Hf1 I6 Tl2 [P2_1/c, monoclinic]
functional: r2SCAN+rVV10
density: 6.33 g/cm³
energy above competing phases: -40 meV/atom
cohesive energy: 3.17 eV/atom

Pt1 Rb2 Se2 [Cmc2_1, orthorhombic]
functional: r2SCAN+rVV10
volume: 29.7 Å³/atom

K2 O4 Ru1 [Pnma, orthorhombic]
functional: r2SCAN
spin polarisation of a current along its best direction: 0.0 %
largest altermagnetic splitting: 0.00 eV
mean altermagnetic splitting: 0.000 eV
lead of the best altermagnetic order over the best other: -2.8 meV per magnetic atom

Bi2 O3 [Pnma, orthorhombic]
functional: r2SCAN+D4
volume: 16.9 Å³/atom
measured: Bi2 O3 (P-421c): volume = 16.91 Å³/atom (diffraction)

OsTe2 [Pnnm]
functional: r2SCAN
magnetic moment: 0.00 μB/atom

Cu1 In1 Se4 Y2 [Cmcm, orthorhombic]
functional: HSE06
calculated least direct gap: 1.53 eV

Sr3Ga2O5(OH)2·2H2O [C2, monoclinic], no spin
functional: r2SCAN+rVV10
density: 4.32 g/cm³
cohesive energy: 4.56 eV/atom

CaZn2As2 [P-3m1]
functional: PBE
density: 4.99 g/cm³
energy above competing phases: -79 meV/atom
cohesive energy: 2.67 eV/atom
measured: density = 5.06 g/cm³ (CaAl2Si2 type, X-ray density, X-ray diffraction)